Computed values

LaPd5Ge2 in C2/m
functional: AM05
density of states within about 0.4 eV of the Fermi level: 0.489 states/eV per atom

strontium pyrovanadate in C2/m, (1 1 0)-oriented surface, 11.8 Å thin film
functional: LDA+U
ionization energy: 6.08 eV

ordered ZnS0.5Te0.5 in R3m, (11-20)-oriented surface, 6.1 Å thin film
functional: PET-OMat-S (machine-learned potential)
surface energy: 0.23 J/m2

CdGaSbTe in R3m, (11-20)-oriented surface, 6.6 Å thin film
functional: r²SCAN
ionization energy: 5.18 eV

Cd5SSeTe3 in Cm, (0 1 0)-oriented surface, 6.7 Å thin film
functional: HSE06
ionization energy: 5.96 eV

In7PbO12 in P-1, dopants far apart
functional: r²SCAN
shortest distance between the two Pb atoms: 5.131 Å

HfTiSe2Te2 in Cm
functional: GGA-PBEsol
remark: doubtful: it includes the strain energy of another functional's geometry
formation energy: -1.01 eV/atom

GaAl5P5As in P3m1, Ge substituting for Al (site 4 of 5), 1 in 20
functional: HSE06
computed gap between filled and empty levels: 0.000 eV

Cd2OS in P3m1, N(O) center, 11.1% N-doped
functional: r²SCAN
remark: doubtful
net spin moment of the cell: 0.434 μB
largest spin moment on one atom: 0.047 μB

ordered Cd0.5Hg0.5S in I-42d, (1 1 0)-oriented surface, 4.1 Å thin film
functional: optB88-vdW
ionization energy: 5.83 eV

Pb2SnSe3 in Cmmm, (1 0 0)-oriented surface, 9.1 Å thin film
functional: HSE06
computed smallest direct gap: 0.816 eV
experiment: Pb2SnSe3 (alloy, Fm-3m): band gap = 0.1 eV (film, doped, 2 K, infrared Landau-level magneto-spectroscopy)

Mg2Cd2S3Te in P3m1, (11-20)-oriented surface, 6.3 Å thin film
functional: vdW-DF2
ionization energy: 5.84 eV

La2YNi2B2N3 in I4/mmm, O(N) center (next to 1 B), substitution level 1/15
functional: PBEsol+DMFT
largest lasting moment of a d shell in the paramagnet: 0.024 μB
largest instantaneous moment of a d shell: 0.784 μB

Ti4In9Hg in Pm, middle pair
functional: r²SCAN+SOC
remark: doubtful: it includes the strain energy of another functional's geometry
interaction energy of the pair (negative for attraction): 0.005 eV

Ru5Co in P-3m1
functional: WC
density of states within about 0.4 eV of the Fermi level: 0.922 states/eV per atom
spin polarisation near the Fermi level: -5.27 %
largest spin moment on one atom: 1.254 μB

Ti5Mo in P-1
functional: LDA
remark: doubtful: it includes the strain energy of another functional's geometry
formation energy: -0.01 eV/atom

calcium carbonate-IIIb, V(Ca)[0] center (8-fold site), 40 atoms per supercell, pure elements as reference
functional: MS-B86bl
remark: doubtful: it includes the strain energy of another functional's geometry
formation energy: 9.65 eV

manganese monoboride in Cmcm, (1 0 0)-oriented surface, 5.8 Å thin film
functional: HSE06
work function: 3.99 eV

Nb3V3C4 in Amm2
functional: LAK
computed band gap: 0.00 eV

ZrTiSn2Se8 in P2
functional: r²SCAN+D3(BJ)
mean distance from Sn to its 6 nearest neighbours: 2.711 Å
mean distance from Ti to its 6 nearest neighbours: 2.589 Å

Y5Zn in P4/mmm, (1 0 1)-oriented surface, 10.2 Å thin film
functional: r²SCAN
density of states within about 0.2 eV of the Fermi level: 1.434 states/eV per atom

Mo2STeSe2 in Pm
functional: r²SCAN-L
remark: doubtful: it includes the strain energy of another functional's geometry
formation energy: -0.61 eV/atom

ZrRu3C in Pm-3m, Y(Zr) center, substitution level 1/8
functional: r²SCAN+D3(BJ)
density of states within about 0.4 eV of the Fermi level: 0.315 states/eV per atom

SrAu2Zn2 in P4/nmm
functional: PET-OMat-S (machine-learned potential)
lowest optical phonon at the zone centre (negative if imaginary): 10.29 cm⁻¹

GaAl6N7 in Imm2, C(N) center (site 1 of 4), 7.14% C-doped
functional: r²SCAN
net spin moment of the cell: 0.997 μB
largest spin moment on one atom: 0.342 μB

Hf3Zn2In in P4/mmm
functional: GGA-PBEsol
elastic constant C33: 163.2 GPa
elastic constant C44: 78.35 GPa
Poisson's ratio (Hill average): 0.301
longitudinal speed of sound in a polycrystal: 3.985 km/s
transverse speed of sound in a polycrystal: 2.128 km/s
elastic Debye temperature: 267.8 K

In2Ga3As2Sb3 in Imm2, (1 0 0)-oriented surface, 6.5 Å thin film
functional: rev-vdW-DF2
remark: doubtful
work function: 4.54 eV

Cu3Nb2O8 in P-1, (0 1 0)-oriented surface, 9.6 Å thin film
functional: GGA-PBEsol
remark: not the ground state
largest spin moment on one atom: 0.559 μB

CrPd4Au4 in I4/mmm, (1 0 0)-oriented surface, 8.4 Å thin film
functional: r²SCAN
remark: not the ground state
density of states within about 0.2 eV of the Fermi level: 0.696 states/eV per atom
spin polarisation near the Fermi level: 37.42 %
largest spin moment on one atom: 3.571 μB

V3Te2 in I4/mmm
functional: HSE06+D3(BJ)
computed band gap: 0.00 eV

NbAu in Cmme
functional: r²SCAN+SOC
density of states within about 0.4 eV of the Fermi level: 0.611 states/eV per atom

nickel orthosilicate in Fd-3m, Cl(O) center, substitution level 1/16
functional: HISS
net spin moment of the cell: 15 μB